Crystal	Symmetry	Case	Method	Remark	Result	measured
orthorhombic MoNiSi₇Ti₃	Pmm2	-	GGA-PBEsol	-	DOS within ~0.4 eV of EF 0.577 states/eV per atom	-
alpha-cristobalite SiO2	P41212	+1.5% shear strain between [001] and [110]	r²SCAN	-	hole effective mass mh* harmonically averaged over directions 1.869 mₑ; E_strain 0.810 meV atom⁻¹; shear stress σs 1.137 GPa	-
monoclinic IrLa₄S₂Se	P2/m	-	r²SCAN	-	DOS within ~0.2 eV of EF 0.714 states/eV per atom	-
rhombohedral AlMo₄TiW₂	R3m	uniaxially strained by -1% along [0001]	EAM (force field)	-	E_strain 1.331 meV atom⁻¹; applied uniaxial stress (σ > 0 for tension) -2.648 GPa	-
AuF	-	2D form, lattice parameters set to TlF values	HSEsol	-	calculated energy band gap 2.1 eV	-
tetragonal InLu₅Ru₄	P4/mmm	-	r2SCAN+SOC	-	formation energy per atom -0.5 eV per atom	-
kesterite-type Cu₂GeTe₄Zn	-	-	r²SCAN	-	formation energy per atom -0.2 eV per atom	-
tetragonal ordered Ta₈CuAuAl₀.₅Ga₁.₅	I422	at 4.5 gigapascals	r²SCAN	-	ΔV/V -2.038 %	-
triclinic C₇Cr₃Mo₃N₅W₆	P1	+1% biaxial (001) strain at constant perpendicular cell length	GGA-PBEsol	-	DOS within ~0.4 eV of EF 0.339 states/eV per atom; E_strain 5.140 meV atom⁻¹; average in-plane normal stress (+ tensile, − compressive) 8.347 GPa	-
tetragonal Cl₅Cs₂Tl	I4mm	uniaxially strained by +1.5% along [110]	LAK	-	hole effective mass mh* harmonically averaged over directions 2.057 mₑ; E_strain 0.226 meV atom⁻¹; applied uniaxial stress (σ > 0 for tension) 0.174 GPa	-
Mg4Be3S6Se	R3m	-	GGA-PBEsol	-	formation energy per atom -1.1 eV per atom	-
orthorhombic AuLa₂Ni₂	Cmmm	-2.4% biaxial (001) strain at constant perpendicular cell length	GGA-PBEsol	-	calculated energy band gap 0.0 eV	-
tetragonal In₂PbTe₄	I422	lattice parameters set to BaIn₂Te₄ values	HSE	-	avg. NN distance rNN 2.944 angstrom; mean distance between the lead site and the 8 closest atoms 3.648 angstrom	-
Ru4NiAl5	C2/m	-3% uniaxial strain along [010]	r2SCAN+rVV10	-	cell volume per atom 13 Å³ per atom	-
monoclinic Co₈Fe₂Nb	C2/m	-	HSE	-	magnetic moment 1.8 μB/atom	-
tetragonal CdPbS₂	P4/mmm	-	HSE	doubtful: it includes the strain energy of another functional's geometry	formation energy per atom -0.5 eV per atom	-
Hf2SiGe	Fm-3m	at 12 GPa	GGA-PBEsol	-	cell volume per atom 16 Å³ per atom	-
monoclinic Co₃Ir₂Si₅	C2/m	-	r²SCAN	-	cell volume per atom 12 Å³ per atom	-
monoclinic C₁₆H₆F₄N₂O₂	P2₁/c	-	PET-OMat-S+D3(BJ) (machine-learned potential)	-	cell volume per atom 10 Å³ per atom	volume = 10.29 Å³/atom (100 K, diffraction)
simple cubic BaBiO₃	-	at 6 gigapascals	r²SCAN	-	lattice constant a 4.310 angstrom; calculated density 8.177 g/cc; avg. NN distance rNN 2.334 angstrom; shortest O–neighbor distance in the first coordination shell 2.155 angstrom; longest O bond length in the first coordination shell 2.155 angstrom; ΔV/V -4.354 %	BaBiO3 (orthorhombic) at ambient pressure: density = 7.88 g/cm³
cubic IrV₂	Fd3̄m	-	optB88-vdW	-	DOS within ~0.2 eV of EF 0.498 states/eV per atom	-
hexagonal RuSc₆Te₂	P6̄2m	-	OFR2	-	formation energy per atom -0.8 eV per atom	-
tetragonal AgAlCd₂S₄	I4̄2m	-	HSE	-	calculated density 4.326 g/cc; avg. NN distance rNN 2.372 angstrom; lattice constant a 5.825 angstrom; unit-cell edge length c 11.04 angstrom; mean distance between the sulfur site and the 4 closest atoms 2.485 angstrom	-
wolframite NiO₄W	-	uniaxially strained by +3% along [010]	PET-OMat-S (machine-learned potential)	-	E_strain 5.233 meV atom⁻¹; applied uniaxial stress (σ > 0 for tension) 4.899 GPa	-
hexagonal B₂Ta	-	-	SCAN	-	cell volume per atom 9 Å³ per atom	volume = 8.98 Å³/atom (diffraction)
trigonal Mo₄Nb₂Ti₃	P3̄m1	-	GGA-PBEsol	-	C33 292.6 GPa; C44 63.09 GPa; Voigt-Reuss-Hill Poisson ratio ν_VRH 0.361; longitudinal wave velocity of the polycrystalline aggregate 5.683 km/s; polycrystalline transverse sound velocity 2.651 km/s; elastic Debye temperature θD 353.4 K	-
monoclinic ordered In₀.₄Al₀.₆As₀.₂Sb₀.₈	Cm	-	HSE	-	calculated energy band gap 1.2 eV	-
NbW4Mo5	P4/mmm	-	HSE	doubtful: the k-mesh, or the interpolation on it, may be too coarse	DOS within ~0.2 eV of EF 0.450 states/eV per atom	-
WIr4	I4/m	on the lattice of WAu4	r2SCAN+rVV10	-	DOS within ~0.2 eV of EF 0.958 states/eV per atom	-
tetragonal CoGeRh₂	I4/mmm	-	PET-OMat-S (machine-learned potential)	-	incompressibility 181 GPa	-
hexagonal CrP₂	P6̄m2	-	HSE	-	conduction-band effective mass 0.61 mₑ	-
FePtPdNi5	P4/mmm	-	GGA-PBEsol	-	lattice constant a 3.672 angstrom; unit-cell edge length c 6.953 angstrom; calculated density 11.53 g/cc; avg. NN distance rNN 2.481 angstrom	-